[optB88-vdW] rock-salt AgF: volume = 15.4 Å³/atom; vs experiment: volume 14.89 Å³/atom (diffraction)
[r2SCAN] tetragonal TiCuSb (titanium copper antimonide) (I4/mmm, no. 139): volume = 17.2 Å³/atom
[r2SCAN] tetragonal Ag2KPSe4 (I-42m, no. 121): volume = 26.1 Å³/atom
[SevenNet-0 (machine-learned potential)] Zr2Ni4ZnAl (P-3m1): volume = 14.8 Å³/atom
[PBEsol] orthorhombic intermetallic Au6Sn3Bi (Cmc2_1, no. 36): volume = 22.3 Å³/atom
[MACE-MPA-0 (machine-learned potential)] AgP3O8 (C2/m): volume = 13.3 Å³/atom
[MACE-MPA-0 (machine-learned potential)] trigonal KNaCu2Te2 (potassium sodium copper telluride) (P-3m1, no. 164): volume = 27.4 Å³/atom
[MEAM (force field)] cubic intermetallic PtCu3 (Pm-3m, no. 221): volume = 12.7 Å³/atom